DFT results

Crystal & Case & experiment & Theory & Volume per atom [Å3/atom] \\
\hline
face-centered cubic aluminium & P = 12 GPa & Al (Fm-3m) at ambient pressure: volume = 16.41 Å³/atom (diffraction) & GGA-PBE & 14.7 \\